Q: What does PBE give for phosphorus on the germanium site (site 3 of 3) in SnSi5C3Ge3 (P3m1) (1 of 9 replaced)?
A: The lattice constant a is 3.586 Å, the lattice constant c is 17.93 Å, the mean distance from the doped site to its 4 nearest neighbours is 2.280 Å and the change in volume per atom is -1.376 %.

Task: estimate the PBEsol result for a two-dimensional structure of Bi2SeTe2.
Answer: lattice constant a 4.265 Å, mean distance to the nearest neighbour 3.037 Å, height between the outermost atoms 7.201 Å and mean distance from Se to its 6 nearest neighbours 3.073 Å

Task: estimate the rVV10 result for Ge substituting for Bi (site 3 of 4) in Bi4Se3Te3 (Cm) (1 in 12).
Answer: lattice constant a 7.484 Å, lattice constant b 4.320 Å, lattice constant c 20.23 Å, mean distance from the doped site to its 6 nearest neighbours 3.024 Å and change in volume per atom -1.516 %

Task: estimate the PBE result for Cu3Fe (P4/mmm).
Answer: lattice constant a 2.542 Å, lattice constant c 7.403 Å, density 8.553 g/cm³, mean distance to the nearest neighbour 2.542 Å and shortest distance between two atoms 2.542 Å

Q: What does PBEsol give for a two-dimensional structure of SnGeC2?
A: The lattice constant a is 3.383 Å, the lattice constant b is 5.906 Å and the height between the outermost atoms is 0.000 Å.

Task: estimate the PBEsol result for Si5C3Ge2 (R3m).
Answer: lattice constant a 3.225 Å and lattice constant c 44.82 Å

Task: estimate the PBE result for SnSi3O8 (P2/m).
Answer: lattice constant a 4.352 Å, lattice constant b 2.833 Å, lattice constant c 8.854 Å and β of the conventional cell 90.35 °

Q: What does PBE give for CdS (I-4m2) (ε_biaxial = -0.5%, strain plane (001))?
A: The lattice constant a is 4.174 Å and the lattice constant c is 5.974 Å.

Task: estimate the PBE result for cubic MgRbF3.
Answer: lattice constant a 4.122 Å

Task: estimate the LDA result for aluminum on the cadmium site (site 2 of 2) in Zn3Cd2MgO6 (P3m1) (1 of 6 replaced).
Answer: lattice constant a 3.292 Å, lattice constant c 15.97 Å, mean distance from the doped site to its 4 nearest neighbours 1.772 Å and change in volume per atom -2.063 %

Task: estimate the PBE result for gallium on the silicon site (site 1 of 2) in 4H-SiC (1 of 16 replaced).
Answer: lattice constant a 3.102 Å, lattice constant c 10.20 Å, mean distance from the doped site to its 4 nearest neighbours 2.007 Å and change in volume per atom 1.258 %

Task: estimate the r2SCAN result for WTaTiN3 (P3m1).
Answer: lattice constant a 2.894 Å and lattice constant c 8.495 Å

Q: What does PBEsol give for a two-dimensional structure of MoS2?
A: The lattice constant a is 3.140 Å, the mean distance to the nearest neighbour is 2.391 Å, the height between the outermost atoms is 3.118 Å and the mean distance from Mo to its 6 nearest neighbours is 2.391 Å.

Task: estimate the r2SCAN+D3(BJ) result for TaHfSe3Te (Pm).
Answer: lattice constant a 6.337 Å, lattice constant b 3.650 Å and lattice constant c 12.77 Å

Q: What does PBEsol give for TiNi4SiO8 (F-43m)?
A: The lattice constant a is 8.147 Å.

Task: estimate the PBEsol result for ZnK4PAs (Cm).
Answer: lattice constant a 9.758 Å, lattice constant b 5.634 Å, lattice constant c 9.359 Å, density 2.256 g/cm³, mean distance to the nearest neighbour 2.846 Å and mean distance from Zn to its 2 nearest neighbours 2.244 Å

Task: estimate the PBE result for RhRuO4 (P21/c).
Answer: lattice constant a 5.501 Å, lattice constant b 4.527 Å, lattice constant c 5.515 Å and β of the conventional cell 111.1 °

Q: What does PBE+D3(BJ) give for bismuth on the molybdenum site in MoNbS4 (P-6m2) (1 of 4 replaced)?
A: The lattice constant a is 3.328 Å, the lattice constant c is 11.82 Å, the mean distance from the doped site to its 6 nearest neighbours is 2.650 Å and the change in volume per atom is 5.459 %.

Task: estimate the PBE result for Sn8AuPd (C222).
Answer: lattice constant a 6.591 Å, lattice constant b 11.72 Å, lattice constant c 6.630 Å, density 8.129 g/cm³, mean distance to the nearest neighbour 2.841 Å and shortest distance between two atoms 2.828 Å

Q: What does r2SCAN give for Cd3Sc (P63/mmc)?
A: The lattice constant a is 6.344 Å and the lattice constant c is 4.851 Å.
Experiment gives it a = 6.33 Å (Ni3Sn type).

Q: What does PBE give for Al substituting for Sn in SnGe3 (P63mc) (12.5% Al)?
A: The lattice constant a is 4.199 Å, the lattice constant c is 13.88 Å, the mean distance from the doped site to its 4 nearest neighbours is 2.504 Å and the change in volume per atom is -1.466 %.

Task: estimate the r2SCAN result for cubic K2SiF6 (Fm-3m).
Answer: lattice constant a 8.036 Å
Measurements on it find a = 8.142 Å (diffraction).

Q: What does PBE+D3(BJ) give for HfTiAs2Br2 (Pm)?
A: The lattice constant a is 6.135 Å, the lattice constant b is 3.650 Å, the lattice constant c is 6.321 Å, the density is 6.289 g/cm³, the mean distance to the nearest neighbour is 2.588 Å and the β of the conventional cell is 90.00 °.

Q: What does PBEsol give for GdRbSe2 (R-3m)?
A: The lattice constant a is 4.218 Å, the lattice constant c is 23.56 Å, the density is 5.498 g/cm³, the mean distance to the nearest neighbour is 3.017 Å and the shortest distance between two atoms is 2.889 Å.
In experiments on it, a = 4.247, c = 23.689 Å (153 K, diffraction).

Q: What does PBEsol give for Cd4S2SeTe (R3m)?
A: The lattice constant a is 4.268 Å and the lattice constant c is 41.99 Å.

Task: estimate the PBEsol result for Nb2Ta5C7 (C2/m).
Answer: lattice constant a 9.946 Å, lattice constant b 4.435 Å, lattice constant c 7.038 Å and β of the conventional cell 98.11 °

Task: estimate the PBE result for AgCoAs4 (R-3m).
Answer: lattice constant a 4.215 Å and lattice constant c 21.78 Å

Task: estimate the r2SCAN result for cubic PtRb2I6.
Answer: lattice constant a 11.38 Å, density 5.088 g/cm³, mean distance to the nearest neighbour 2.990 Å and mean distance from Rb to its 12 nearest neighbours 4.025 Å
In experiments on PtRb2I6 (Fm-3m), a = 11.217 Å (diffraction).

Q: What does PBE+D3(BJ) give for Sb4Te5Se (P1)?
A: The lattice constant a is 4.231 Å, the lattice constant b is 7.328 Å and the lattice constant c is 10.17 Å.

Q: What does r2SCAN+D3(BJ) give for Sn substituting for Bi in AgBiSCl2 (Cmcm) (1 in 6)?
A: The lattice constant a is 4.001 Å, the lattice constant b is 13.33 Å, the lattice constant c is 8.822 Å, the mean distance from the doped site to its 8 nearest neighbours is 3.002 Å and the change in volume per atom is -0.864 %.

Task: estimate the PBE result for RbCl (R-3m) (ε_biaxial = +1%, strain plane (111)).
Answer: lattice constant a 5.713 Å and lattice constant c 6.858 Å

Q: What does PBE+D3(BJ) give for Al2SeS (R3m)?
A: The lattice constant a is 3.637 Å and the lattice constant c is 47.95 Å.